Calculated properties

crystal & space group & functional & bulk modulus [GPa] & expt. \\
\hline
Ag5Lu & C2/m, no. 12 & HSE06 & 80 & - \\
tetragonal InTlTe2 & - & PET-OMAD-S (machine-learned potential) & 24 & bulk modulus = 19.4 GPa (tetragonal TlSe-type (B37), powder, high-pressure synchrotron XRD) \\
MgZr3Ir2NiGa2 & Amm2 & SevenNet-0 (machine-learned potential) & 120 & - \\
Co13Rh3 & Cmm2, no. 35 & MACE-MPA-0 (machine-learned potential) & 206 & - \\
La2GeBr2 & R-3m & PET-OMAD-S+D3(BJ) (machine-learned potential) & 36 & - \\
Sc2Mg3O6 & R3m, no. 160 & HSE06 & 145 & - \\
Zn6HgTe7 & I-4m2, no. 119 & MACE-MPA-0 (machine-learned potential) & 44 & - \\
Mn4WTi5 & P4/mmm, no. 123 & MACE-MPA-0 (machine-learned potential) & 165 & - \\